Computed values

* monoclinic CsY5S8 (space group C2/m), same cell size and shape as CsIn5S8: DFT-r2SCAN average distance from each atom to its closest neighbor 2.692 Å, average distance from the Y site to its first coordination shell 2.673 Å
* CaPt2AlSn (space group P4/nmm): PET-MAD-S 1.6 (machine-learned potential) bulk modulus 79 GPa
* trigonal B6PBi3Sb2 (space group P3m1), +2.4% [1-100] uniaxial strain: DFT-HSE06 calculated band gap 0.4 eV
* trigonal Ga2AlN2P (space group P3m1), pressure: 10 GPa: rMS-RPBEl density of states within about 0.2 eV of the Fermi energy 0.089 states/eV per atom
* tetragonal Zr2Ta5 (space group I4/mmm): EAM (force field) (remark: without LO-TO splitting) highest phonon wavenumber at q = 0 (without LO–TO splitting) 195 cm^-1
* monoclinic Mg2Ta2O7 (space group C2/m): DFT-PBEsol harmonic mean of the directional hole effective masses 1.586 m_e, median optical transition energy E_med 8.375 eV
* zincblende cadmium selenide (space group F-43m), +2.25% strain along the [111] axis, no transverse cell relaxation: OFR2 harmonic mean of the directional hole effective masses 0.191 m_e, energy relative to the unstrained structure 2.478 meV atom⁻¹, uniaxial normal stress (compression negative) 1.768 GPa; vs measured: unstrained CdSe (P63mc): hole mass = 0.6 m_e
* trigonal Ac2SeTeH2 (space group P-3m1), same cell size and shape as Ac2SeTeF2: SevenNet-l3i5 (machine-learned potential) C44 19.85 GPa, VRH Poisson's ratio 0.246, vL (polycrystal) 3.114 km/s, aggregate shear-wave velocity VS 1.808 km/s, Debye temperature from elastic constants 203.8 K
* rhombohedral Ti4IrNi3 (space group R-3m), (0001) biaxial strain, ε = -0.8%: PET-OMat-S (machine-learned potential) energy relative to the unstrained structure 1.357 meV atom⁻¹, mean in-plane normal stress in the tension-positive convention -1.956 GPa
* monoclinic CaCdNb4O12 (space group C2/m), -1% [010] uniaxial strain: MS-B86bl calculated lowest direct band-gap energy E_dir 3.639 eV
* trigonal WSTe (space group P3m1): rev-vdW-DF2 V/N 22 Å³ per atom
* AuAlSe2 (space group I-42d): mBEEF calculated band gap 0.6 eV
* Sm4SbSe3 (space group I4/mmm), -2% biaxial strain in the (001) plane: DFT-r2SCAN (remark: doubtful: the run may have ended in a false, metastable or unconverged electronic or spin state) V/N 29 Å³ per atom
* NbMnNi2 (space group I4/mmm): r²SCAN+rVV10 E_form -0.2 eV per atom
* NiPtGe2 (space group P21/m): DFT-PBEsol E_form -0.3 eV per atom
* trigonal GePb8C3 (space group P3m1): DFT-PBEsol calculated band gap 0.0 eV
* tetragonal CuTl5 (space group P4/mmm): DFT-r2SCAN density of states within about 0.2 eV of the Fermi energy 0.500 states/eV per atom
* cubic monosilane (SiH4) (space group I-43m): HSE06+D3 electron effective mass 0.94 m_e
* AuAgNi2In (space group R3m): MACE-MPA-0 (machine-learned potential) bulk modulus 100 GPa
* monoclinic Zn2Si2P3Sb (space group C2), same cell size and shape as Zn2Si2As3Sb: DFT (LDA) harmonic mean of the directional hole effective masses 0.185 m_e
* orthorhombic zinc metasilicate (ZnSiO3) (space group Cmcm): DFT-PBEsol min. optical phonon freq. at Γ (imag. as negative) 83.99 cm^-1, mean clamped-ion dielectric constant 4.194, E_onset (α = 10 μm⁻¹) 4.631 eV, spectral reflectance at 589 nm 12.46 %, index of refraction at 589 nm 2.091, extinction coefficient at 589 nm 0.000; vs measured: ZnSiO3 (amorphous): refractive index = 1.65 (at 589 nm)
* hexagonal pentacopper silicide (Cu5Si) (space group P-62m): MACE-MPA-0 (machine-learned potential) bulk modulus 145 GPa
* rhombohedral iron diboride (FeB2) (space group R-3m): PET-OMat-S (machine-learned potential) V/N 8 Å³ per atom; vs measured: FeB2 (P6/mmm): volume = 8.12 Å³/atom (diffraction)
* C4H8N10O8 (space group P-1): HSEsol calculated band gap 3.7 eV
* θ-tantalum mononitride (space group P-6m2), strained +4.5% in shear between [1-100] and [11-20]: optB88-vdW density of states within about 0.2 eV of the Fermi energy 0.029 states/eV per atom
* triclinic C50H56F4N4O2 (space group P-1): PBEsol+D3(BJ) calculated lowest direct band-gap energy E_dir 0.385 eV
* orthorhombic SrCaTi4O8 (space group Amm2): DFT-r2SCAN V/N 11 Å³ per atom
* rhombohedral potassium hexafluororuthenate(V) (KRuF6) (space group R-3): vdW-DF-cx (remark: doubtful: it includes the strain energy of another functional's geometry) E_form -2.3 eV per atom
* MnPd2 (space group C2/m): SevenNet-0 (machine-learned potential) E_form -0.2 eV per atom
* Ni2In-type CaH2 (space group P63/mmc), started as P63/mmc: SevenNet-l3i5 (machine-learned potential) V/N 11 Å³ per atom; vs measured: CaH2 (Pnma): volume = 12.25 Å³/atom (150 K, diffraction)
* β-tungsten monoboride, -1.6% [010] uniaxial strain: HISS+SOC density of states within about 0.2 eV of the Fermi energy 0.301 states/eV per atom, ⟨vF⟩ 7.926 10⁵ m/s, energy relative to the unstrained structure 3.609 meV atom⁻¹, uniaxial normal stress (compression negative) -7.700 GPa
* tetragonal CoPtNi3Al5 (space group I4/mmm): DFT-r2SCAN density of states within about 0.4 eV of the Fermi energy 0.356 states/eV per atom, spin polarization P close to the Fermi level -11.24 %, highest spin moment of any atom 1.254 μB, energy relative to the P4mm ordering with 18% unlike pairs -8.840 meV atom⁻¹